First-principles data

tetragonal Ba2BiVN4 (space group P4mm), at 4 GPa; DFT (r2SCAN); volume per atom 17.3 Å³/atom
MgV2O2F8 (space group C2/m), +1% biaxial strain in the (001) plane; r2SCAN+D3(BJ); volume per atom 13.9 Å³/atom
wurtzite BeO (space group P63mc); DFT (PBEsol); volume per atom 6.9 Å³/atom [measured: volume = 6.90 Å³/atom (diffraction)]
tetragonal Ga5AsSb4 (space group I-4); hybrid DFT (HSE06); volume per atom 27.6 Å³/atom
Fe5CoNi2 (space group I4/mmm), +1% biaxial strain in the (001) plane; MACE-MPA-0 (machine-learned potential); volume per atom 11.7 Å³/atom
tetragonal NiGeO2 (space group P4/nmm); r2SCAN+rVV10; volume per atom 12.3 Å³/atom
Cu3TaS3Te (space group R3m); DFT (PBEsol); volume per atom 21.3 Å³/atom
cubic Ni6BBi2 (space group Fm-3m), -1% uniaxial strain along [110]; PET-OMAD-S (machine-learned potential); volume per atom 12.8 Å³/atom
C7H3IN4 (space group P21), at 3 GPa; rVV10; volume per atom 11.4 Å³/atom [measured: C7H3IN4 (P21) at ambient pressure: volume = 13.22 Å³/atom (100 K, diffraction)]
CuSiS2Se (space group C2/m), +2.4% biaxial strain in the (001) plane; r2SCAN+rVV10; volume per atom 21.2 Å³/atom
NbW2S6 (space group Cm); r2SCAN+rVV10; volume per atom 18.4 Å³/atom
triclinic Ba4Cu2Au (space group P1), Cm order; DFT (PBEsol); volume per atom 36.4 Å³/atom
orthorhombic CeSi (space group Pnma), +1.6% uniaxial strain along [010]; SevenNet-l3i5 (machine-learned potential); volume per atom 23.3 Å³/atom [measured: unstrained CeSi (Pnma): volume = 24.42 Å³/atom (diffraction)]
tetragonal CdPb4Se5 (space group I4/mmm), -1% biaxial strain in the (110) plane; DFT (PBEsol); volume per atom 26.8 Å³/atom
CuInOTe (space group P4/nmm); DFT (PBEsol); volume per atom 17.9 Å³/atom
orthorhombic Sc4AsSe3 (space group Cmmm), +1.5% uniaxial strain along [010]; DFT (PBEsol); volume per atom 19.9 Å³/atom
Mg3Cd2HgTe6 (space group Cm), -3% uniaxial strain along [100]; DFT (PBEsol); volume per atom 33.6 Å³/atom
tetragonal SbVO4 (space group I41/a); DFT (PBEsol); volume per atom 11.8 Å³/atom
tetragonal Ba9Ge4O (space group I4/m), +0.5% uniaxial strain along [001]; DFT (PBEsol); volume per atom 35.0 Å³/atom
triclinic C6H14N2Te10 (space group P-1); r2SCAN+D3(BJ); volume per atom 17.7 Å³/atom
monoclinic SnGeSe2 (space group P21/m); r2SCAN+rVV10; volume per atom 25.5 Å³/atom
hexagonal PdNi5 (space group P-62m); DFT (r2SCAN); volume per atom 11.4 Å³/atom
cubic LiNbRhGa (space group F-43m); rSCAN; volume per atom 14.2 Å³/atom
hexagonal Hf6CoSe2 (space group P-62m), +1.6% uniaxial strain along [1-100]; r2SCAN+rVV10; volume per atom 18.5 Å³/atom